According to PET-OMat-S+D3(BJ) (machine-learned potential), cubic BAs in F-43m (-1.5% biaxial strain in the (001) plane) has a volume of 13.3 Å³/atom. Measurements on unstrained BAs (F-43m) find a volume of 13.63 Å³/atom (diffraction).

According to HSE06@PBE, La2O2Te in I4/mmm (+1.5% biaxial strain in the (001) plane) has a theoretical band gap of 3.02 eV.

At the PBEsol level, C2 Mo1 V1 in R3m shows an elastic Debye temperature of 414.0 K.

According to LDA, B19 AuCd in Pmma has a density of states within about 0.4 eV of the Fermi level of 0.269 states/eV per atom.